With r2SCAN+D4, we obtain for rhombohedral CsGeBr3 a calculated direct gap E_g^dir of 1.42 eV.
With HSE06+D3, we obtain for ZrTe3O8 in Ia-3 a calculated direct gap E_g^dir of 5.13 eV.
With B3LYP, we obtain for Gd2CuO4 in No. 139 a calculated direct gap E_g^dir of 2.96 eV.
Calculations on t-Na3SbS4 with HSEsol yield a calculated direct gap E_g^dir of 3.13 eV.
Calculations on BaZnP2O7 in No. 2 with r2SCAN0 yield a calculated direct gap E_g^dir of 7.76 eV.
Experiment gives Ag2WO4 (Fd-3m) a band gap of 3.21 eV (powder, diffuse reflectance). With B3LYP, we obtain for γ-Ag2WO4 (using the r²SCAN-relaxed structure) a calculated direct gap E_g^dir of 3.67 eV.
With GLLB-SC, we obtain for CsVO3 in No. 57 (using the r²SCAN-relaxed structure) a calculated direct gap E_g^dir of 5.05 eV.
With HSE06+D3, we obtain for rhombohedral S in R-3 a calculated direct gap E_g^dir of 3.10 eV.
Calculations on PbVO2(SeO3)F in No. 61 (using the r²SCAN-relaxed structure) with HLE17 yield a calculated direct gap E_g^dir of 2.74 eV.
Calculations on PbAlO(BO3) in No. 62 with BLYP yield a calculated direct gap E_g^dir of 3.42 eV.
Experiment gives NiNb2O6 (Pbcn) a band gap of 2.2 eV (columbite-type orthorhombic). With optB88-vdW, we obtain for columbite-type NiNb2O6 a calculated direct gap E_g^dir of 1.38 eV.
Calculations on LiYbW2O8 in No. 13 with r2SCAN0 yield a calculated direct gap E_g^dir of 6.40 eV.
Calculations on Ba2V4Te3O18 in No. 15 (using the r²SCAN-relaxed structure) with DD-RSH-CAM with spin-orbit coupling yield a calculated direct gap E_g^dir of 5.65 eV.
Calculations on MgS in F-43m with r2SCANh yield a calculated direct gap E_g^dir of 4.73 eV.
Calculations on In4(P2S6)3 in No. 14 with LAK yield a calculated direct gap E_g^dir of 2.14 eV.
Calculations on Rb4Ge(P2S6)2 in No. 15 with PBE0 yield a calculated direct gap E_g^dir of 4.15 eV.
With B3LYP, we obtain for double perovskite Ba2MgWO6 a calculated direct gap E_g^dir of 4.72 eV.
With QSGW with the vertex, we obtain for rock-salt CsF (using the r²SCAN-relaxed structure) a calculated direct gap E_g^dir of 10.46 eV.
Calculations on BaHo2ZnO5 in No. 62 with HSEsol (remark: 4f levels left out) yield a calculated direct gap E_g^dir of 4.65 eV.
Measurements on LiCaAlF6 (P-31c) find a band gap of 12.65 eV (Li2ZrF6 type). With RPBE, we obtain for colquiriite LiCaAlF6 a calculated direct gap E_g^dir of 7.67 eV.
In experiments on SmNbO4 (C2/c), the band gap is 4.95 eV (monoclinic fergusonite, powder, UV-vis diffuse reflectance). Calculations on SmNbO4 in C2/c with HSE06 (remark: 4f levels left out) yield a calculated direct gap E_g^dir of 5.41 eV.
Calculations on Ca5(BO3)3F in Cm (on the r2SCAN structure) with G₀W₀@HSE06 yield a calculated direct gap E_g^dir of 7.79 eV.
With G₀W₀@HSE06, we obtain for CsCl-type CsAu (using the r²SCAN-relaxed structure) a calculated direct gap E_g^dir of 3.03 eV.
In experiments on RbBr (Fm-3m), the band gap is 7.7 eV (single crystal). Calculations on rock-salt RbBr with vdW-DF-cx yield a calculated direct gap E_g^dir of 4.39 eV.